Calculations on SiGe3 [P-4m2] with GFN1-xTB (tight binding) yield a volume of 24 Å3/atom.

Experimentally, unstrained Ba3SrTa2O9 (P63/mmc) has a volume of 16.34 Å³/atom (diffraction). With MACE-MPA-0 (machine-learned potential), we obtain for Ba3SrTa2O9 [P-3m1] (-3% biaxial strain in the (0001) plane) a volume of 16 Å3/atom.

Calculations on Mo2S2SeTe [P3m1] (+3% biaxial strain in the (0001) plane) with PET-MAD-S 1.6+D3(BJ) (machine-learned potential) (remark: without LO-TO splitting) yield a highest Γ-point phonon frequency of 404 cm-1.

Calculations on the La-Co-In-Ga compound La2CoIn5Ga5 [I-4m2] (+0.5% biaxial strain in the (100) plane) with r2SCAN yield a calculated bandgap energy of 0.0 eV.